DFT results

Measurements on CaF2 (Fm-3m) find a volume of 13.59 Å³/atom (diffraction). We ran optPBE-vdW on calcium difluoride (CaF₂) (space group Fm3̄m, #225) and found that its volume is 13.9 Å³/atom.